{"compound": "aluminum bromide AlBr2", "space_group": "C2/m", "method": "r²SCAN+D3(BJ)", "remark": "doubtful: it relaxed to a cell whose proportions differ from the given one's by over 8%; without LO-TO splitting", "top optical phonon [cm⁻¹]": 477}
{"compound": "Au2AgZn intermetallic", "space_group": "P4mm", "method": "GGA-PBEsol", "remark": "without LO-TO splitting", "top optical phonon [cm⁻¹]": 178}
{"compound": "Hf3TiRh2", "space_group": "P4mm", "system": "-2.25% biaxial strain in the (001) plane, other dimensions held", "method": "r²SCAN", "remark": "without LO-TO splitting", "top optical phonon [cm⁻¹]": 287}
{"compound": "CsBrF6", "space_group": "R-3m", "system": "(11-20) in-plane biaxial strain of +0.75%", "method": "DFT-LDA", "remark": "without LO-TO splitting", "top optical phonon [cm⁻¹]": 551, "lab value": "unstrained CsBrF6 (R-3): highest zone-centre phonon 562 cm⁻¹ (powder, Raman)"}
{"compound": "SrAuAs", "space_group": "P63/mmc", "method": "PET-OMat-S (machine-learned potential)", "remark": "without LO-TO splitting", "top optical phonon [cm⁻¹]": 150}
{"compound": "CaAuHg3 intermetallic", "space_group": "I4mm", "system": "lattice parameters set to CaAuZn3 values", "method": "HSE", "remark": "without LO-TO splitting", "top optical phonon [cm⁻¹]": 237}
{"compound": "La3Tl2Ga intermetallic", "space_group": "P-3m1", "method": "PET-MAD-S 1.6 (machine-learned potential)", "remark": "without LO-TO splitting", "top optical phonon [cm⁻¹]": 109}
{"compound": "Ta2NbIr intermetallic", "space_group": "P4/mmm", "method": "PET-OMat-S (machine-learned potential)", "remark": "without LO-TO splitting", "top optical phonon [cm⁻¹]": 230}